We ran MACE-MPA-0 (machine-learned potential) on ordered Mg₀.₅Cd₀.₅Se [P-4m2, No. 115] and found that its volume is 28.6 Å³/atom.

When the cesium aluminum telluride CsAlTe₂ [I4/mcm, No. 140] is calculated with DFT-PBEsol, the volume is 35.6 Å³/atom.

We ran DFT-r2SCAN on CdSiN₂ [I-42d, No. 122] and found that its volume is 11.8 Å³/atom.

We ran PET-MAD-S 1.6 (machine-learned potential) on fluorite ThO₂ and found that its volume is 14.7 Å³/atom. As measured, it has a volume of 14.63 Å³/atom (diffraction).